{"compound": "Ge3Si3N8", "space_group": "Cc", "system": "-1.5% biaxial strain in the (100) plane", "method": "PET-OMAD-S (machine-learned potential)", "average volume per atom [Å³/atom]": 11.2}
{"compound": "ordered In0.25Ga0.75Se0.75S0.25", "space_group": "P3m1", "system": "under biaxial strain of -1.2% in the (0001) plane", "method": "SevenNet-l3i5+D3(BJ) (machine-learned potential)", "average volume per atom [Å³/atom]": 24.6}
{"compound": "Ta2 Ti1 W1", "space_group": "C2/c", "method": "EAM (force field)", "average volume per atom [Å³/atom]": 17.3}
{"compound": "ordered ZnGe0.5Si0.5N2", "space_group": "P21", "system": "under biaxial strain of +3% in the (100) plane", "method": "PBE", "average volume per atom [Å³/atom]": 11.6}
{"compound": "Th2SbPTe2", "space_group": "P-4m2", "method": "PBEsol", "average volume per atom [Å³/atom]": 27.1}
{"compound": "Cu3 Mn1", "space_group": "Pm-3m", "method": "LDA", "remark": "not the ground state", "average volume per atom [Å³/atom]": 11.4}
{"compound": "Mo1 Re1 S4", "space_group": "P-6m2", "method": "PBE+D3(BJ)", "average volume per atom [Å³/atom]": 17.0}
{"compound": "ordered Si0.5Ge0.5", "space_group": "P3m1", "method": "Tersoff (force field)", "average volume per atom [Å³/atom]": 21.3}
{"compound": "ordered NiSi0.25Ge0.75", "space_group": "Pm", "system": "at 3 GPa", "method": "PBE", "average volume per atom [Å³/atom]": 13.1}
{"compound": "Mn1 Nb1 Si1", "space_group": "P-62m", "system": "under biaxial strain of +3% in the (0001) plane", "method": "PBEsol", "average volume per atom [Å³/atom]": 13.6, "observed": "unstrained Mn1 Nb1 Si1 (P-62m): volume = 14.07 Å³/atom (diffraction)"}
{"compound": "ordered In0.2Ga0.4Al0.4Sb", "space_group": "Imm2", "system": "under biaxial strain of +1% in the (100) plane", "method": "MACE-MPA-0 (machine-learned potential)", "average volume per atom [Å³/atom]": 31.4}
{"compound": "As3 Ga2 In1", "space_group": "Imm2", "method": "PBE", "average volume per atom [Å³/atom]": 25.6}
{"compound": "Bi1 Ca2 O6 Ta1", "space_group": "I4/m", "system": "at 5 GPa", "method": "LDA", "average volume per atom [Å³/atom]": 13.2}
{"compound": "beta-quartz SiO2", "system": "under biaxial strain of -3% in the (10-10) plane", "method": "Vashishta (force field)", "average volume per atom [Å³/atom]": 12.8, "observed": "unstrained SiO2 (P6222): volume = 13.23 Å³/atom (diffraction)"}
{"compound": "S1 Se7 Sn1 W3", "space_group": "P3m1", "method": "GFN1-xTB (tight binding)", "remark": "doubtful: it relaxed to a cell whose proportions differ from the given one's by over 8%", "average volume per atom [Å³/atom]": 18.8}
{"compound": "bcc Sc", "method": "rVV10", "average volume per atom [Å³/atom]": 24.4, "observed": "Sc (P63/mmc): volume = 25.00 Å³/atom (diffraction)"}